W-Co-Al compound W3Co2Al3 (P-62m), (11-20)-plane biaxial strain: +2.4%
functional: DFT-LDA
volume: 14 Å³/atom

Si4H8N2S2 (C2/c), -2% biaxial strain in the (100) plane
functional: r²SCAN+rVV10
hole mass (harmonic mean over directions): 3.976 m_e
energy relative to the unstrained cell: 0.623 meV/atom
mean in-plane stress, positive in tension: -0.374 GPa

HgF2 (Pnma)
functional: DFT-LDA
shear modulus (Hill average): 30.17 GPa
Young's modulus (Hill average): 83.65 GPa
Poisson's ratio (Hill average): 0.386
longitudinal speed of sound in a polycrystal: 3.881 km/s
transverse speed of sound in a polycrystal: 1.670 km/s
elastic Debye temperature: 244.0 K

ordered W0.25Mo0.75Se2 (P-6m2), (0001)-plane biaxial strain: -1%
functional: r²SCAN+D3(BJ)
hole mass (harmonic mean over directions): 1.014 m_e

strontium lanthanum ruthenium oxide Sr2LaRuO6 (P-1)
functional: r2SCAN meta-GGA
density: 5.748 g/cm³
mean distance to the nearest neighbour: 2.119 Å
lattice constant a: 5.808 Å
lattice constant b: 5.880 Å
lattice constant c: 5.994 Å
mean distance from the Sr site to its 12 nearest neighbours: 2.997 Å

C18H4I4N4S4 (P-1), under 2 GPa pressure
functional: rVV10
volume: 14 Å³/atom

Ba-Al-In compound Ba3Al2In4 (C2/m), under 6 GPa pressure
functional: r2SCAN meta-GGA
longest distance from Al to its first shell of neighbours: 3.007 Å
change in volume: -12.32 %

Sr2HFBr2 (P-4m2), lattice parameters set to Ba2HFBr2 values
functional: HSE06 hybrid DFT
calculated band gap: 5.1 eV

Mn-Rh compound Mn3Rh (P-4m2), under +3.6% shear between [001] and [110]
functional: DFT (PBEsol)
density of states within about 0.4 eV of the Fermi level: 1.106 states/eV per atom
largest spin moment on one atom: 2.029 μB
energy relative to the unstrained cell: 7.645 meV/atom
shear stress: 5.723 GPa
measured: unstrained Mn3Rh (phase not stated): ordered moment = 3.6 μB (for Mn, 77 K, neutron diffraction)

CsAs4N3O6 (P6/mmm), under +1.8% shear between [1-100] and [11-20]
functional: HSE06 hybrid DFT
mean electron mass: 0.43 m_e

titanium ruthenium nickel germanide TiRuNi2Ge2 (P4mm)
functional: DFT (PBEsol)
density of states within about 0.2 eV of the Fermi level: 1.105 states/eV per atom
elastic constant C11: 196.1 GPa
elastic constant C12: 204.8 GPa
elastic constant C13: 175.1 GPa
elastic constant C33: 247.7 GPa
elastic constant C44: 20.26 GPa

C4H8I4Sn (P-42_1c), (110)-plane biaxial strain: +1%
functional: HSE06+D3
volume: 20 Å³/atom
measured: unstrained C4H8I4Sn (P-421c): volume = 19.25 Å³/atom (298 K, diffraction)

RhAu (I41/amd)
functional: MACE-MPA-0 (machine-learned potential)
energy of formation: 0.2 eV/atom

RbPtO6I (P312)
functional: HSE06 hybrid DFT
calculated smallest direct gap: 3.672 eV

Ni-Fe compound NiFe (Pm-3m)
functional: DFT (PBEsol)
density of states within about 0.2 eV of the Fermi level: 1.567 states/eV per atom
spin polarisation near the Fermi level: -82.52 %
largest spin moment on one atom: 2.685 μB
measured: NiFe (alloy, Fm-3m): ordered moment = 2.6 μB (for Fe, neutron diffuse scattering)

strontium palladium oxide SrPd4O8 (R-3m), (0001)-plane biaxial strain: +1.5%
functional: DFT (PBEsol)
energy relative to the unstrained cell: 4.256 meV/atom
mean in-plane stress, positive in tension: 3.002 GPa

Sc4N2Te3 (Pnma), -3% [100] uniaxial strain
functional: HSE06 hybrid DFT
calculated smallest direct gap: 1.819 eV
energy relative to the unstrained cell: 5.926 meV/atom
uniaxial stress, positive in tension: -2.796 GPa

AuSbTe (C2/c)
functional: PET-OMAD-S (machine-learned potential)
remark: doubtful: it relaxed to a cell whose proportions differ from the given one's by over 8%; without LO-TO splitting
top optical phonon: 159 cm-1
measured: highest zone-centre phonon = 159 cm⁻¹ (micro-Raman)

TiSi2-type titanium digermanide, ε = +3% along [100], all other strain components zero
functional: r²SCAN+rVV10
calculated band gap: 0.0 eV
measured: unstrained TiGe2 (Fddd): band gap = 0 eV (metallic, no gap)

InAl5NSb5 (P3m1)
functional: MACE-MPA-0 (machine-learned potential)
energy of formation: 0.0 eV/atom

barium antimonate (P-31m)
functional: MACE-MPA-0 (machine-learned potential)
volume: 16 Å³/atom
measured: volume = 15.59 Å³/atom (294 K, diffraction)

LiB3S5 (P1)
functional: PET-OMat-S (machine-learned potential)
shear modulus (Hill average): 16.81 GPa
Young's modulus (Hill average): 41.43 GPa
Poisson's ratio (Hill average): 0.232
longitudinal speed of sound in a polycrystal: 4.951 km/s
transverse speed of sound in a polycrystal: 2.924 km/s
elastic Debye temperature: 363.1 K

C6H12S2 (P-1)
functional: r²SCAN+D3(BJ)
volume: 10 Å³/atom

manganese cobalt oxide MnCoO4 (P2_1)
functional: HSE06+D3(BJ)
largest spin moment on one atom: 2.865 μB

h-ZrRuP (P-62m), +1% biaxial strain in the (11-20) plane
functional: LAK
remark: doubtful: the average over energy may be far from the value at the Fermi level itself, and can even change the other way
density of states within about 0.2 eV of the Fermi level: 0.587 states/eV per atom

manganese(II) perrhenate (P-3m1), (0001)-plane biaxial strain: +0.5%
functional: r²SCAN+rVV10
remark: not the ground state
strain normal to the (0001) plane: -1.614 %

manganese(II) oxide (R-3m), (0001)-plane biaxial strain: -2.4%
functional: DFT (PBEsol)
volume: 10 Å³/atom
measured: unstrained MnO (Fm-3m): volume = 10.96 Å³/atom (diffraction)

SnGe2SeTe2 (Cm)
functional: PET-OMAD-S (machine-learned potential)
volume: 26 Å³/atom

Cu2CdSnTe4 (Aem2)
functional: DFT (PBEsol)
volume: 30 Å³/atom

Pt7Al (Fm-3m), at 6 GPa
functional: WC
remark: doubtful
density of states within about 0.2 eV of the Fermi level: 1.054 states/eV per atom

Hg2SiS4 (I-42m)
functional: r²SCAN+D4
energy of formation: -0.5 eV/atom

tantalum niobium tungsten carbide Ta3NbW2C3 (P3m1)
functional: HSE06 hybrid DFT
energy of formation: -0.5 eV/atom